{"formula": "AlN", "sg": "P63/mmc, no. 194", "xc": "GW (G₀W₀@PBE)", "calculated band gap [eV]": 3.27, "measured": "AlN (wurtzite, P63mc): band gap = 6.28 eV (300 K)"}
{"formula": "Ta2NbRu3", "sg": "P4/mmm, no. 123", "case": "-2% biaxial strain in the (001) plane", "xc": "PBE", "calculated band gap [eV]": 0.00}
{"formula": "rock-salt MgO", "xc": "HSE06", "calculated band gap [eV]": 6.59, "measured": "band gap = 7.8 eV"}
{"formula": "2H-SiC", "sg": "P63mc", "case": "started as wurtzite", "xc": "HSE06@PBE", "calculated band gap [eV]": 3.20, "measured": "band gap = 3.2 eV (2H)"}